In experiments on ScIr2 (Fd-3m), the volume is 16.53 Å³/atom (diffraction). Calculations on C15 ScIr2 in Fd-3m with PET-OMat (a learned potential that was trained on PBE), at its own relaxed structure and not DFT's yield a volume of 16.9 Å³ per atom.